{"formula": "MgFeCrO4", "sg": "P4122", "xc": "r²SCANh", "calculated band gap [eV]": 2.63}
{"formula": "SrCu₂O₂", "sg": "I4₁/amd", "xc": "HSE06", "calculated band gap [eV]": 3.19, "lab value": "optical gap 3.34 eV (at an unstated temperature, by spectroscopic ellipsometry, on a polycrystal)"}
{"formula": "zinc orthotitanate", "sg": "Imma", "xc": "G0W0 with spin-orbit coupling", "calculated band gap [eV]": 3.53, "lab value": "Zn2TiO4 (cubic inverse spinel, Fd-3m): optical gap 3.44 eV (direct Tauc plot, phase assigned within multiphase powder, diffuse reflectance Tauc plot)"}
{"formula": "Ba₂DySbO₆", "sg": "Fm3̄m", "xc": "HSE06", "remark": "4f levels left out", "calculated band gap [eV]": 5.61, "lab value": "band gap 4.52 eV (UV-Vis reflectance)"}